First-principles data

| crystal | symmetry | system | theory | volume [Å³/atom] | measured |
|---|---|---|---|---|---|
| kotulskite (palladium monotelluride) | - | -0.75% biaxial strain in the (0001) plane | GGA-PBEsol | 20.9 | unstrained PdTe (P63/mmc): volume 21.17 Å³/atom (diffraction) |
| B2 RhAl | Pm-3m | at 3 GPa | GGA-PBEsol | 12.9 | - |
| zinc-blende GaSb | F-43m | +1.5% biaxial strain in the (110) plane | GGA-PBE | 31.0 | - |
| PdLi₂H₂ | I4/mmm | - | GGA-PBEsol | 9.6 | - |
| Al₃NiAg | P3m1 | - | r2SCAN meta-GGA | 15.4 | - |
| AlZr₂HfN₄ | I4̄m2 | - | SevenNet-l3i5 (machine-learned potential) | 11.5 | - |
| cubic boron arsenide | - | - | GGA-PBE | 14.0 | volume 13.63 Å³/atom (diffraction) |
| Ga₄P₃N | P4̄3m | - | GGA-PBEsol | 17.6 | - |
| B2 ZnAu | - | +0.5% uniaxial strain along [111] | PBE+D3 | 15.9 | unstrained ZnAu (Pm-3m): volume 16.23 Å³/atom (diffraction) |
| Ti2AlN | P63/mmc | - | PET-OMAD-S (machine-learned potential) | 12.9 | - |
| calcium fluoride | Fm3̄m | -3% biaxial strain in the (001) plane | GGA-PBEsol | 12.8 | unstrained CaF2 (Fm-3m): volume 13.50 Å³/atom (100 K, diffraction) |
| Al₂PSb | R3m | - | DFT-LDA | 24.0 | - |
| Hf₂Ge | I4/mcm | -0.75% biaxial strain in the (001) plane | SevenNet-l3i5 (machine-learned potential) | 19.3 | - |
| BAlN₂ | R3m | - | GGA-PBEsol | 8.2 | - |
| AuAg₃Mg₄ | Im3̄m | - | GGA-PBEsol | 17.5 | - |
| gamma-TiCu | P4/nmm | -2.4% biaxial strain in the (110) plane | GGA-PBE | 14.0 | unstrained TiCu (P4/nmm): volume 14.22 Å³/atom (diffraction) |
| GaAlP2 | P-4m2 | - | GFN1-xTB (tight binding) | 21.9 | - |
| PbSn₃Te₄ | Pm3̄m | - | PET-OMAD-S (machine-learned potential) | 31.7 | - |
| ZnBa | Pm3̄m | - | GGA-PBEsol | 31.8 | - |
| niggliite (SnPt) | - | at 2 GPa | optB88-vdW | 21.1 | SnPt (P63/mmc) at ambient pressure: volume 19.91 Å³/atom (diffraction) |
| CuMo | P4/mmm | - | MACE-MPA-0 (machine-learned potential) | 13.9 | - |
| Na2LiRh3O6 | C2/m | - | GGA-PBEsol | 10.3 | - |
| Ti₂CS | P6₃/mmc | -2% biaxial strain in the (0001) plane | r2SCAN meta-GGA | 12.1 | unstrained Ti2CS (P63/mmc): volume 12.49 Å³/atom (diffraction) |
| cubic gallium phosphide | - | at 1 GPa | PET-OMat-S (machine-learned potential) | 20.6 | GaP (F-43m) at ambient pressure: volume 20.24 Å³/atom (diffraction) |